According to ωB97M-V//PBE0-D3(BJ), the gas-phase reaction CuCl(PH3) → CuCl + PH3 (remark: this method missed its lab check) has a DH_298 (bond dissociation enthalpy) of 159.0 kJ mol⁻¹, a ΔrG (298 K, 1 bar) of 117 kJ mol⁻¹, a ΔrG (500 K, 1 bar) of 88 kJ mol⁻¹ and a ΔrG (700 K, 1 bar) of 60 kJ mol⁻¹. At the r2SCAN+rVV10 level, Al impurity replacing Hf at the 180° DW on (110) in the polar o-phase (Pca2_1) of HfO₂ (with the tetragonal pattern reversed and the polar layers in register, charge -1, defect at (0, 0, 0) of the non-polar parent's cell, one defect per 73 Å² of wall, wall moving with oxygen crossing the cation plane) (remark: not checked against measurements; depends on the cell's width; a lower path may be missing; uncorrected for its images' field, which can attract the wall) shows an activation energy of the single wall step that crosses the defect, taken in the easier direction of 0.280 eV, a ΔE‡ of the domain-wall step through the defect, harder direction of 0.448 eV, an Ea for domain-wall motion past the defect (overall, easy direction) of 0.442 eV and a largest overall uphill energy for the domain wall to get past the defect, harder of the two directions of 0.448 eV. According to r2SCAN on HSE06 geometries, the point defect Pᵢ in zinc-blende GaP (charge 0, spin 1/2, about Cs symmetry, nucleus: P with 4 Ga at 2.36 to 2.39 Å, 3.12 Å from the atom with the most spin, mean of 2 alike) (remark: the isotropic part lacks core polarization) has a ³¹P isotropic hyperfine interaction a_iso of 118 MHz and a ³¹P dipolar HFC A_dip (A∥ = A_iso + 2A_dip) of 7.14 MHz. According to HSE06 on r2SCAN geometries, an H atom (neighbours Zn at 1.75 Å (which has 3 O), In at 1.87 Å (4 O); nearest O at 2.76 and 2.76 Å; H at 2.13 Å) at an O vacancy holding two H (charge +1; as two H on metals; the missing O was bonded to 2 In, 1 Ga and 1 Zn; nearest metals In at 2.1 Å, Zn at 2.2 Å, Ga at 2.3 Å, In at 2.7 Å and Zn at 3.1 Å) in InGaZnO₄ with an amorphous structure (remark: a learned potential made the glass; the structure isn't a minimum in HSE06; this form is never the stable one in HSE06) has an isotropic ¹H HFCC of 53.5 MHz, a smallest-magnitude principal value of the ¹H hyperfine tensor of 48.9 MHz, a ¹H A-tensor principal value (middle by absolute value) of 49.7 MHz and a ¹H HFCC (largest-magnitude principal component) of 62.0 MHz. At the RPBE level, Au2ScAl in Fm-3m (remark: the lattice has imaginary phonons at 295 K in one or more functionals) shows a cell parameter a of 6.6541 angstrom. In experiments on it, a = 6.526 Å (polycrystal, powder X-ray diffraction). At the r2SCAN + Boltzmann transport with a constant mean free path level, OsLu₃ in Pnma, orthorhombic (DFT-r2SCAN optimised structure, c0 < a0 < b0) (remark: this method missed its lab check) shows a nH(295 K) from the magnitude of the mean Hall coefficient of 0.849 ×10²² cm⁻³ and a Hall mobility per nm of mean free path at 295 K of 2.19 cm²/Vs. At the transition-state theory on rev-vdW-DF2//r2SCAN+rVV10 level, the reaction [C2H3O2]* + Hf(NEtMe)4 → NEtMe* + [C2H3O2]Hf(NEtMe)3* (Hf(NEtMe)4 = tetrakis(ethylmethylamido)hafnium) at a full inhibitor layer of acetic acid (bound by AcOH → C2H3O2* + ½ H2; 7.6 per nm²) on bare Ru(0001) surface (lateral cell area 1.57 nm², under 10 Pa of gas) (remark: not checked against measurements; a surface atom is drawn up, over an unknown barrier; from a constrained structure, not a true saddle; with estimated vibrations) shows a log10(k/s⁻¹) from the adsorbed state at 250 °C of -54.0. At the r2SCAN-D4//ωB97X-D3(BJ) level, the gas-phase ion-pair formation e⁻ + Zr(OMe)4(OH2) → Zr(OMe)3(OH2)⁺ + OCH3⁻ + e⁻ (remark: not checked against measurements) shows a thermodynamic threshold energy at 0 K of 7.83 eV. According to r2SCAN + Landauer transport, the F-decorated Σ5 (210)[001] symmetric tilt grain boundary in bcc Mo (on Mo sites, solute coverage 1.13 atoms/nm²) (remark: this method missed its lab check on pure metals' clean boundaries; may not be converged) has a ΔγGB (specific resistance change from the clean GB) of -0.079 fΩ m², a specific resistance (resistance × area) of 0.867 fΩ m², a mean electron reflection probability of 51.2 % and an area-normalised Landauer conductance, G/A of 0.5911 ×10¹⁵ S/m². At the RPA@PBEsol//r2SCAN+rVV10 level, HF adsorbed on silicon (100)-(2×1) terminated with one Br per dimer atom (molecular adsorbate, areal density 0.85 nm⁻²) (remark: not checked against measurements) shows an adsorbate binding energy Eb (more negative = stronger binding) of -0.04 eV. At the transition-state theory on optB88-vdW//r2SCAN+rVV10 level, the reaction N-H* + Mo(NMe2)4 → N-Mo(NMe2)3* + HNMe2 (Mo(NMe2)4 = tetrakis(dimethylamido)molybdenum) on AlN(0001) with 3/4 ML NH₂ and 1/4 ML NH₃ on the top-layer Al atoms (lateral cell area 1.00 nm², under 10 Pa of gas) (remark: r2SCAN+rVV10 missed its lab check on sticking probabilities; a lower path may exist; a structure isn't fully relaxed; crowded by its periodic images; its electronic state is in doubt; the polar slab has an unscreened field) shows a log10 of the backward rate constant (s⁻¹) at 250 °C of -2.9. According to optB88-vdW//rev-vdW-DF2, the reaction IrO(CH2CHCHCH2)* → Ir(CH2CHCHCH2)* + O* on Ir(211) (remark: the same calculation in rev-vdW-DF2 missed its lab check; the barrier may be far too high, as the path may not begin at the reactant's lowest pose) has a barrier height from the adsorbed reactant to the transition state of 0.65 eV. According to B2GP-PLYP-D3(BJ)//ωB97X-D3(BJ), gaseous Sb(iPr)Cl2 (name: dichloro(isopropyl)antimony) (remark: not checked against measurements) has a vertical ionisation energy (VIE) of 9.17 eV, an adiabatic ionisation potential (AIP) of 8.71 eV, an EA (adiabatic) of 1.56 eV and a vertical electron detachment energy of the anion of 3.22 eV. At the HSE06-D3(BJ)//r2SCAN+rVV10 level, the reaction N-Hf(NH2)2(NMe2)* + NH3 → N-Hf(NH2)3* + HNMe2 (co-reactant's ligand exchange; following N-H* + Hf(NMe2)4 → N-Hf(NMe2)3* + HNMe2 and then N-Hf(NMe2)3* + NH3 → N-Hf(NH2)(NMe2)2* + HNMe2 and then N-Hf(NH2)(NMe2)2* + NH3 → N-Hf(NH2)2(NMe2)* + HNMe2; the grafted Hf is bonded to one N, one NH and one NH2 of the surface) on β-Si₃N₄(0001) surface with 6.0 NH₂/nm² and 6.0 NH/nm² (1.50 nm² surface cell) (remark: not checked against measurements) shows an E_ads of the unreacted molecule (negative = bound) of -0.75 eV, a net reaction energy including product desorption, from separated reactants to separated products of 0.23 eV, a reaction energy from separated reactants to separated products, best site found of 0.13 eV, a ΔE_rxn from the separated reactants to the adsorbed products, prior to desorption of -0.47 eV and a product desorption energy of 0.70 eV. At the rev-vdW-DF2 level, Ni(PF₃)₃ on Si-terminated NiSi₂(111) shows a sum of net atomic Bader charges over the adsorbate of -0.15 e, a ΔΦ (after minus before adsorption) at one adsorbate per 1.54 nm² of 0.12 eV and a largest harmonic frequency of the adsorbed species of 854 1/cm. At the PBEsol + non-self-consistent spin-orbit coupling on rescaled r2SCAN geometries level, a freestanding 0.76-nm-thick (100)-oriented thin film of Rh in Fm-3m, cubic (4-layer slab) (remark: functionals differ widely on its moments) shows a g(EF), electronic density of states per atom at the Fermi level of 2.18 states/(eV atom). At the PBE0-D3(BJ)//ωB97X-D3(BJ) level, the gas-phase reaction CH3CH2SH + Si(NH2)4 → NH3 + Si(NH2)3(SCH2CH3) (second reactant: a molecular model of an amino group; surface modeled: silicon nitride) (remark: not checked against measurements; part of the path wasn't followed, so the barrier may be higher) shows an enthalpy of the singlet transition state relative to the separated reactants at 298 K of 66.1 kJ mol⁻¹. According to r2SCAN meta-GGA, the threading mixed (a+c) dislocation in GaN in P63mc (Burgers vector 1/3⟨11-23⟩, line along [0001], glide plane (1-100), lowest core structure found, dipole array with cores 17 Å apart) (remark: not checked against measurements) has a prelogarithmic factor Kb²/4π of 2.103 eV/Å and a dislocation excess volume per unit length of 0.5 Å³/Å. According to PBE0-D3(BJ)/SMD//B3LYP-D4 with 12 explicit outer waters, the aqueous equilibrium [Ce(H2O)9]⁴⁺ ⇌ [Ce(OH)(H2O)7]³⁺ + H2O + H⁺ (remark: the same calculation in ωB97M-V/SMD missed its lab check; the method's mean absolute error on like measurements is 2.2 log units) has a −log Ka at 25 °C of -3.6. At the PBEsol ΔSCF on HSE06 geometries level, an O atom (bonded to 2 Si at 1.64 to 1.65 Å and 1 Hf at 2.48 Å; 1.7 Å from the defect's centre; 0.7 Å into the amorphous SiO2 from the interface) at an O vacancy (charge +2; 0.2 Å into the monoclinic HfO2 from the interface) in a stack of monoclinic HfO₂(001) slab supported on non-crystalline SiO₂ (remark: atoms' shifts narrowly missed their lab check; one small model of the interface; includes a wider rearrangement of the stack; atoms move off their sites; the defect has rebonded away from its first site; not converged with the cell's size) shows an EB(O 1s, with defect) − EB(O 1s, same atom without defect) of 1.86 eV, an initial-state contribution to the O 1s core-level shift relative to the same atom without the defect of 1.40 eV and a ΔEB^final(O 1s), screening term only, vs. the same atom without the defect of 0.46 eV. According to harmonic transition-state theory on optB88-vdW//rev-vdW-DF2, surface decomposition of CH₃NCH* to CH₂NCH* + H* on the Si termination of TaSi₂(10-12) (remark: the same calculation in rev-vdW-DF2 missed its lab check on barriers; the surface itself rearranges) has a log10 of the reverse rate constant in s⁻¹ at 300 °C, per site at unit coverages of 1.6. According to transition-state theory on optB88-vdW//r2SCAN+rVV10, the reaction O-H* + Hf(OtBu)4 → O-Hf(OtBu)3* + tBuOH (Hf(OtBu)4 = tetrakis(tert-butoxo)hafnium) at a full inhibitor layer of trimethoxy(propyl)silane (bound by Si(nPr)(OMe)3 + H* → SiC5H13O2* + CH4O; 2.8 per nm²), less one molecule per cell, on amorphous SiO2 with 4.1 OH per nm² (1.45 nm² cell, gas at 10 Pa) (remark: not checked against measurements; crowded by its periodic images; one patch of a glass that a learned potential made; the slab has a lower form; with estimated vibrations) has a base-10 logarithm of the per-site net rate in s⁻¹ at 150 °C, assuming no competing reactions of -12.1, a base-10 logarithm of the per-site net rate in s⁻¹ at 250 °C, assuming no competing reactions of -11.5 and a base-10 logarithm of the per-site net rate in s⁻¹ at 350 °C, assuming no competing reactions of -11.1. At the r2SCAN meta-GGA level, a Zn atom (bonded to 4 O; 3.88 Å from the defect) at an O vacancy (charge +2; the missing O was bonded to 1 Ga and 3 Zn; nearest metals Zn at 2.3 Å, Zn at 2.4 Å, Ga at 2.7 Å, Zn at 2.7 Å and Zn at 3.2 Å) in gallium zinc oxide (amorphous, 1 Ga per 5 Zn) (remark: not checked against measurements; a learned potential made the glass; without the cell's charged background, about 0.2 eV higher per unit of positive charge; with the core hole its sign may differ) shows an initial-state chemical shift of the Zn 1s binding energy from its mean in the defect-free film of -0.01 eV and a Zn 1s binding energy shift without final-state effects, relative to the same atom in the absence of the defect of -0.01 eV. According to ωB97M-V//ωB97X-D3(BJ), gaseous Mo(C6H6)(CO)2 (name: (benzene)dicarbonylmolybdenum) has an E(triplet) − E(singlet) of 0.38 eV.